monoclinic FeVPr2O6 [P2_1/c] | PBE+U | average volume per atom 12.4 Å^3/atom
monoclinic PdCo [C2/m] | MEAM (force field) | average volume per atom 12.9 Å^3/atom
monoclinic Pb4SSe2Te [C2/m], +2% [010] uniaxial strain | GFN1-xTB (tight binding) | average volume per atom 26.1 Å^3/atom
rutile germanium(IV) oxide [P4_2/mnm], under 2.5 GPa pressure | GGA-PBEsol | average volume per atom 9.3 Å^3/atom [experimental value: GeO2 (P42/mnm) at ambient pressure: volume = 9.22 Å³/atom (diffraction)]
rhombohedral Fe2BiTiO6 [R3], -2.25% [0001] uniaxial strain | GGA-PBEsol (remark: not the ground state) | average volume per atom 11.4 Å^3/atom
monoclinic NiPd3GeSi3 [Pm] | PW91 | average volume per atom 14.9 Å^3/atom
cubic Ag7Nb [Im-3m] | GGA-PBE | average volume per atom 18.0 Å^3/atom
tetragonal zirconium(IV) silicate (ZrSiO4) [I4_1/amd], biaxial ε∥ = -0.75%, (001) plane | GGA-PBEsol | average volume per atom 10.8 Å^3/atom [experimental value: unstrained ZrSiO4 (I41/amd): volume = 10.94 Å³/atom (diffraction)]
trigonal Ge2Y2O5 [P-3m1] | r²SCAN+rVV10 | average volume per atom 14.5 Å^3/atom
Ga2AlP3 [P3m1] | PET-OMAD-S (machine-learned potential) | average volume per atom 20.2 Å^3/atom
orthorhombic V3TiO8 [Pmmm] | PET-OMat-S (machine-learned potential) | average volume per atom 10.4 Å^3/atom
NbSnS4 [C2/m] | PBE+D3(BJ) | average volume per atom 21.0 Å^3/atom
rhombohedral GeSi4C5 [R3m] | GFN1-xTB (tight binding) | average volume per atom 11.5 Å^3/atom
rhombohedral CuK5Sb2 [R-3m], biaxial ε∥ = +2.4%, (0001) plane | LDA | average volume per atom 34.2 Å^3/atom
Na2LiCo3O6 [C2/m], +1.5% biaxial strain in the (001) plane | GGA-PBE | average volume per atom 9.4 Å^3/atom
rhombohedral ZnCdS2 [R3m] | Stillinger-Weber (force field) | average volume per atom 22.2 Å^3/atom